Q: What does r²SCAN give for PbSn3Ge4Si4 (Cm, monoclinic) (under uniaxial strain of +1% in the [010] direction)?
A: The atomic volume is 26 Å3/atom.

Experiment gives PbSnO3 (Fd-3m) a band gap of 2.8 eV (powder, UV-vis diffuse reflectance).
Task: estimate the GGA-PBEsol result for cubic perovskite PbSnO3 (Pm-3m).
Answer: theoretical electronic band gap 1.0 eV

Q: What does GGA-PBEsol give for Co5IrNb2 (Amm2, orthorhombic)?
A: The D_calc is 11.47 g/cm3, the mean nearest-neighbor separation is 2.492 Å, the unit-cell edge length a is 4.165 Å, the length of lattice vector b is 5.218 Å, the lattice constant c is 8.962 Å and the average nearest-neighbor distance at the 12-coordinate Nb site is 2.602 Å.

Q: What does MACE-MPA-0 (machine-learned potential) give for Al3NPAs (P3m1, trigonal)?
A: The G_VRH is 33.65 GPa, the Young's modulus (Voigt–Reuss–Hill average) is 90.39 GPa, the elastic stiffness coefficient c11 is 127.5 GPa, the elastic stiffness coefficient c12 is 68.96 GPa, the elastic stiffness coefficient c13 is 69.19 GPa and the elastic stiffness coefficient c33 is 219.9 GPa.

Q: What does rev-vdW-DF2 give for tantalum iridium telluride (TaIrTe4) (Pmn2_1, orthorhombic) (+2% equibiaxial strain in (001))?
A: The theoretical electronic band gap is 0.0 eV.

Task: estimate the GGA-PBEsol result for W5Ta5N12 (P321, trigonal) (strained +1.5% in shear between [11-20] and [1-100]).
Answer: density of electronic states g(E) within roughly 0.4 eV on either side of the Fermi level 0.338 states/eV per atom, elastic strain energy 0.035 meV/atom and shear stress component 1.194 GPa

Q: What does EAM (force field) give for Cu2NiCo (P3m1, trigonal) (-2.4% equibiaxial strain in (0001))?
A: The atomic volume is 11 Å3/atom.

Q: What does GGA-PBEsol give for cubic vacancy-ordered double perovskite rubidium hexaiodotellurate (remark: without LO-TO splitting)?
A: The maximum zone-center phonon frequency (no LO-TO splitting) is 172 cm⁻¹.

Q: What does GGA-PBEsol give for Ag9InSn2 (P-6m2) (+2.4% biaxial strain in the (11-20) plane, other dimensions held)?
A: The density of electronic states g(E) within roughly 0.4 eV on either side of the Fermi level is 0.324 states/eV per atom.

Q: What does PET-OMAD-S (machine-learned potential) give for GaSc4N5 (R-3m) (remark: without LO-TO splitting)?
A: The maximum zone-center phonon frequency (no LO-TO splitting) is 661 cm⁻¹.

Q: What does CHGNet 0.3.0 (machine-learned potential) give for NiW (P4/mmm, tetragonal) (+0.8% equibiaxial strain in (001))?
A: The atomic volume is 13 Å3/atom.

When GaMnCo2 (Fm-3m) is measured, the ordered moment is 3 μB (L21, for Mn).
Q: What does GGA-PBE give for Heusler GaMnCo2?
A: The density of electronic states g(E) within roughly 0.2 eV on either side of the Fermi level is 0.588 states/eV per atom, the average v_F is 1.919 10⁵ m/s, the near-E_F spin polarization is 67.75 % and the largest atomic spin magnetic moment is 2.728 μB.

Task: estimate the PBEsol+SOC result for Sn (Pm-3m).
Answer: density of electronic states g(E) within roughly 0.4 eV on either side of the Fermi level 0.543 states/eV per atom

Q: What does revPBE+D3(BJ) give for AlInS3 (Cm, monoclinic) (under uniaxial strain of -3% in the [010] direction)?
A: The harmonic average of the effective mass of holes over crystal directions is 0.580 m_0, the elastic strain energy is 6.554 meV/atom and the tension-positive uniaxial stress is -3.631 GPa.

Q: What does MS2 give for a freestanding sheet of antimony(III) sulfide (Sb2S3) (uniaxially strained by +4.8% along a shortest lattice vector)?
A: The valence band maximum below the vacuum level is 5.9 eV.

Q: What does MACE-MPA-0 (machine-learned potential) give for Zr5C2O3 (R-3m, rhombohedral)?
A: The G_VRH is 85.57 GPa, the Young's modulus (Voigt–Reuss–Hill average) is 227.7 GPa, the elastic stiffness coefficient c11 is 369.2 GPa, the elastic stiffness coefficient c12 is 179.3 GPa, the elastic stiffness coefficient c13 is 160.4 GPa and the elastic stiffness coefficient c33 is 295.1 GPa.

As measured, unstrained NaSn2As2 (R-3m) has a band gap of 0 eV (metallic, no gap).
Task: estimate the r²SCAN result for NaSn2As2 (R-3m) (+1.5% biaxial strain in the (0001) plane).
Answer: theoretical electronic band gap 0.0 eV

Q: What does PET-OMat-S (machine-learned potential) give for CdZnSSe (R3m) (-1% biaxial strain in the (0001) plane)?
A: The elastic strain energy is 1.427 meV/atom and the mean biaxial stress (tension positive) is -0.942 GPa.

Task: estimate the GGA-PBE result for Ni4GeSi (P-6m2) (at 5 GPa).
Answer: density of electronic states g(E) within roughly 0.2 eV on either side of the Fermi level 0.562 states/eV per atom

Q: What does GGA-PBE give for NbTa2SbO10 (Pm, monoclinic) (under uniaxial strain of +2% in the [100] direction)?
A: The elastic strain energy is 5.245 meV/atom and the tension-positive uniaxial stress is 5.913 GPa.

Task: estimate the PET-MAD-S 1.6 (machine-learned potential) result for TaSbO5 (I4mm) (remark: without LO-TO splitting).
Answer: maximum zone-center phonon frequency (no LO-TO splitting) 999 cm⁻¹

Q: What does GGA-PBEsol give for ScNbNi2 (Pm) (-1.2% uniaxial strain along [100])?
A: The longest Sc bond length in the first coordination shell is 2.664 Å and the strain averaged over the two transverse directions is 0.389 %.

Task: estimate the MACE-MPA-0 (machine-learned potential) result for Pt2Ni2SiGe3 (Pm) (-1% biaxial strain in the (001) plane).
Answer: atomic volume 15 Å3/atom

Q: What does MACE-MPA-0 (machine-learned potential) give for TcReB4 (C2/m, monoclinic)?
A: The G_VRH is 213.2 GPa and the Young's modulus (Voigt–Reuss–Hill average) is 515.9 GPa.

In experiments on unstrained Zn3P2 (tetragonal D5_9 type, P42/nmc), the density is 4.55 g/cm³. In experiments on unstrained Zn3P2 (tetragonal, P42/nmc), a = 8.097, c = 11.45 Å.
Q: What does GGA-PBEsol give for tetragonal zinc phosphide (+1.5% equibiaxial strain in (100))?
A: The lattice constant c is 11.40 Å, the D_calc is 4.688 g/cm3, the mean nearest-neighbor separation is 2.352 Å, the minimum first-shell coordination distance d_min of P is 2.312 Å, the longest P bond length in the first coordination shell is 2.591 Å and the (100) out-of-plane strain is -0.929 %.

Q: What does HSE06@PBE give for Al4N3F3 (C2, monoclinic) (+2% equibiaxial strain in (001))?
A: The theoretical direct band gap is 4.332 eV.

Q: What does r²SCAN give for MoVTaO8 (P1, triclinic) (remark: doubtful: the cell's symmetry or starting geometry may have kept it from a lower structure)?
A: The theoretical electronic band gap is 1.4 eV.

Q: What does PET-OMat-S (machine-learned potential) give for delafossite AgLuO2 (R-3m, rhombohedral) (under uniaxial strain of +1.5% in the [11-20] direction)?
A: The elastic strain energy is 1.700 meV/atom and the tension-positive uniaxial stress is 2.347 GPa.

Q: What does GGA-PBE give for ordered Pb3Cd0.5Zn0.5Se4 (P2/m, monoclinic) (+3% equibiaxial strain in (001))?
A: The unit-cell edge length a is 7.558 Å, the length of lattice vector b is 4.479 Å, the lattice constant c is 14.23 Å, the D_calc is 7.301 g/cm3, the mean nearest-neighbor separation is 2.800 Å and the minimum first-shell coordination distance d_min of Zn is 2.410 Å.

Q: What does r²SCAN+SOC give for TlAgSe (Pnma, orthorhombic) (at the lattice parameters of AgTlTe) (remark: doubtful: so small a gap may close between the k-points)?
A: The theoretical electronic band gap is 0.1 eV.

Q: What does DFT-LDA give for HfSeTe (P3m1, trigonal) (under uniaxial strain of +3% in the [1-100] direction)?
A: The density of electronic states g(E) within roughly 0.2 eV on either side of the Fermi level is 0.201 states/eV per atom and the average v_F is 3.857 10⁵ m/s.

Task: estimate the HSE06@PBE result for β-Ge3N4 (P63/m) (+1.5% uniaxial strain along [1-100], other dimensions held).
Answer: theoretical direct band gap 3.429 eV